* WNbTa2O6 (space group Cm, #8): DFT (LDA) theoretical VBM–CBM gap 0.00 eV
* NbSiC2 (space group R3m, #160), (11-20) facet, slab thickness = 8.0 Å: DFT (PBE) nearest-neighbor distance averaged over all atoms 1.913 Å, height difference between the highest and lowest nuclei in the film 6.526 Å, shortest interatomic distance 1.821 Å
* ZnCdSSe (space group P3m1, #156), nitrogen substitutional on sulfur, 1 in every 9, with -1% equibiaxial strain parallel to (0001) in the ordered crystal's frame: PBE+D3 theoretical maximum gap around the Fermi energy 0.976 eV, theoretical energy gap between occupied and unoccupied states 0.000 eV [lab value: Cd0.5Zn0.5S0.5Se0.5 (wurtzite, P63mc): band gap = 2.43 eV (film, 300 K, optical transmission)]
* Al4As3Bi (space group P-4m2): PET-OMAD-S (machine-learned potential) volume 24.9 Å³ per atom